Task: estimate the r²SCAN result for NbSc2O5 [No. 14].
Answer: calculated band gap 0.93 eV

Q: What does the RPA on formation and cohesion (on r2SCAN's orbitals) give for TiW4Si3 [I4/mcm]?
A: The E_coh (RPA) is 6.73 eV per atom.

Task: estimate the r²SCAN result for Sc9C2S8 [No. 2].
Answer: net magnetization 0.00 μ_B/atom

Task: estimate the anisotropic Eliashberg theory in r2SCAN result for Ti2ScN [No. 65].
Answer: T_c (anisotropic Eliashberg, r2SCAN) 0.8 K

Q: What does r²SCAN give for Ga3Cr4V2N3 [No. 107]?
A: The maximum atomic magnetic moment μ_max is 3.36 μB, the saturation magnetic polarisation J_s is 0.00 T and the magnitude of the spin polarisation P at the Fermi energy is 0.00 %.

Task: estimate the r²SCAN result for Zn2Cu2O3 [No. 137].
Answer: volume 13.2 Å^3/atom

Task: estimate the r2SCAN+rVV10 result for HfMnBi2S6 [No. 12].
Answer: volumetric mass density 6.41 g/cc, energy relative to competing phases 16 meV/atom and cohesive energy E_c 4.34 eV per atom

Task: estimate the r²SCAN result for In4WO5 [P-1].
Answer: net magnetization 0.00 μ_B/atom

Q: What does r²SCAN give for LaCu3O6 [P31m]?
A: The formation energy from the elements is -1.42 eV per atom.

Task: estimate the r2SCAN+U result for orthorhombic MoCaO3.
Answer: shear modulus μ 83 GPa and modulus of elasticity 217 GPa

Q: What does r2SCAN+U give for Ti3YO6 [No. 206]?
A: The B_0 is 181 GPa.

Q: What does r²SCAN give for Ta2HgO6 [No. 60]?
A: The net magnetization is 0.00 μ_B/atom.

Task: estimate the r²SCAN result for Rh7Y4Ge6 [No. 229].
Answer: shear modulus μ 84 GPa and modulus of elasticity 210 GPa

Q: What does r2SCAN+rVV10 give for SnBeAg2Se4 [No. 82]?
A: The calculated band gap is 0.87 eV.

Task: estimate the r2SCANh result for NbO2 [No. 81].
Answer: net magnetization 0.00 μ_B/atom

Q: What does r²SCAN give for Ga8Si [No. 139]?
A: The volumetric mass density is 5.89 g/cc, the energy relative to competing phases is 175 meV/atom, the cohesive energy E_c is 2.87 eV per atom and the DOS at the Fermi level is 0.41 per eV per atom.

Q: What does rev-vdW-DF2 give for NO2 [No. 2]?
A: The volume is 12.3 Å^3/atom.
When NO2 (P21/c) is measured, the volume is 13.54 Å³/atom (228 K, diffraction).

Task: estimate the r²SCAN result for ordered Sn0.125Ge0.875 [No. 215].
Answer: B_0 65 GPa

Task: estimate the r²SCAN result for WTiN3 [No. 63].
Answer: net magnetization 0.00 μ_B/atom

Task: estimate the r2SCAN+rVV10 result for InScZnSe4 [No. 140].
Answer: volume 23.5 Å^3/atom

Q: What does r2SCAN+U give for Fe2FrCl7 [No. 13]?
A: The volumetric mass density is 3.53 g/cc and the energy relative to competing phases is 34 meV/atom.

Task: estimate the r²SCAN result for NaSbF6 [No. 14].
Answer: calculated band gap 6.31 eV

Task: estimate the the RPA on a reaction (on r2SCAN's orbitals) result for RuLaKH6 [No. 216] (reaction: release_H2).
Answer: RPA H2 release energy 1.00 eV per molecule

Q: What does r²SCAN give for Ti3NbFe8Sn4 [Pm-3m]?
A: The volume is 14.6 Å^3/atom.

Q: What does r²SCAN give for TaMn2O6 [No. 102]?
A: The B_0 is 214 GPa.

Q: What does r²SCAN give for Bi2O3 [No. 144] (NSP calculation)?
A: The volumetric mass density is 8.91 g/cc and the cohesive energy E_c is 3.82 eV per atom.
In the lab, Bi2O3 (P21/c) shows a density of 9.33 g/cm³ (296.45 K) and a cohesive energy of 1735.6 kJ/mol (298.15 K, enthalpy of atomisation at 298 K).

Task: estimate the r2SCAN+rVV10 result for Bi3Pd5Sc2 [No. 166].
Answer: volumetric mass density 10.70 g/cc, energy relative to competing phases 136 meV/atom, cohesive energy E_c 4.39 eV per atom and DOS at the Fermi level 0.44 per eV per atom

Q: What does r²SCAN give for Sc3SiB4 [No. 187]?
A: The volume is 12.2 Å^3/atom.

Q: What does r²SCAN give for Ti3WN6 [P-1]?
A: The maximum atomic magnetic moment μ_max is 0.44 μB, the saturation magnetic polarisation J_s is 0.00 T, the magnitude of the spin polarisation P at the Fermi energy is 0.00 % and the energy advantage of parallel spin alignment over the best alternative arrangement is -5 meV per magnetic atom.

Q: What does r2SCAN+rVV10 give for a (0001)-oriented Bi2Mn surface [No. 164]?
A: The work function Φ is 4.64 eV.

Q: What does r²SCAN give for Cu2RhTi2Ge2Si2 [No. 129]?
A: The formation energy from the elements is -0.46 eV per atom.

Task: estimate the r²SCAN result for InAg2Ge [No. 65].
Answer: calculated band gap 0.00 eV